DFT results

* Ga6P2As3Sb in Pmm2: PET-OMAD-S+D3(BJ) (machine-learned potential) average κ_L at 300 K 16.13 W/mK, direction-averaged lattice contribution to the thermal conductivity at 300 K with every element isotopically pure 16.37 W/mK
* cesium hexafluoroiodate(V) (CsIF6) in R-3, +2% biaxial strain parallel to (10-10), zero out-of-plane strain: vdW-DF3-opt2 E_strained − E_unstrained 1.174 meV atom⁻¹, average in-plane normal stress (+ tensile, − compressive) 0.692 GPa
* NaLiZnSe2 in P3m1: r2SCAN meta-GGA cell volume per atom 20.9 Å³ per atom
* lutetium nickel borocarbide (LuNi2B2C) in I4/mmm, +1.5% [001] uniaxial strain: r2SCAN meta-GGA e-ph resistivity at 300 K (I ∥ ab) 46.73 uOhm cm, phonon contribution to the c-axis resistivity at 300 K 45.93 uOhm cm, electron-phonon coupling constant λ 1.252, mean free path l_e of conduction electrons at 300 K 2.684 nm; vs measured: unstrained LuNi2B2C (I4/mmm): resistivity = 46.8 μΩ cm (single crystal, in the basal plane, 295 K, in-plane resistivity), resistivity = 36 μΩ cm (single crystal, 300 K, dc transport), electron–phonon coupling constant = 1.14 (single crystal, by McMillan's formula, from Tc and the Debye temperature)
* tantala (Ta2O5) in Pmmn, +2% strain along the [001] axis, no transverse cell relaxation: DSH theoretical E_gap 5.24 eV; vs measured: unstrained Ta2O5 (phase not stated): band gap = 3.9 eV
* LaNi in Cmcm: r2SCAN meta-GGA cell volume per atom 22.7 Å³ per atom
* Ca6ZrSe8 in Fm-3m, -2.25% biaxial strain in the (001) plane: DFT (PBEsol) cell volume per atom 25.3 Å³ per atom
* Rb2CuAuO4 in Amm2: DFT (PBEsol) bulk elastic modulus 33 GPa
* alpha-yttrium dicarbide, (001) in-plane biaxial strain of -1%: r2SCAN meta-GGA minimum optical phonon frequency ω_min at the Γ point (imaginary modes negative) 345.5 cm-1
* Au2N2C2SO in Pm, +3% biaxial strain parallel to (001), zero out-of-plane strain: rVV10 minimum optical phonon frequency ω_min at the Γ point (imaginary modes negative) 40.27 cm-1
* CrMn2Ga in Fm-3m, (001) in-plane biaxial strain of +2.4%: PBEsol+DMFT largest persistent d-electron local moment in the paramagnet 4.103 μB, maximum instantaneous local moment of a d shell 4.239 μB
* ordered TiGa0.5Al0.5 in Fm-3m: r2SCAN meta-GGA cell volume per atom 15.8 Å³ per atom
* ordered Hf0.5Zr0.5GeO4 in Cm, under 20 GPa pressure: r²SCAN+SOC cell volume per atom 11.2 Å³ per atom
* K3AgBr2 in I4/mmm: MS0 cell volume per atom 38.6 Å³ per atom
* strontium orthogermanate (Sr2GeO4) in I4/mmm, (001) in-plane biaxial strain of -1%: PET-MAD-S 1.6 (machine-learned potential) E_strained − E_unstrained 1.875 meV atom⁻¹, average in-plane normal stress (+ tensile, − compressive) -2.384 GPa
* BaPd2As2 in P4/mmm: vdW-DF2 cell volume per atom 24.9 Å³ per atom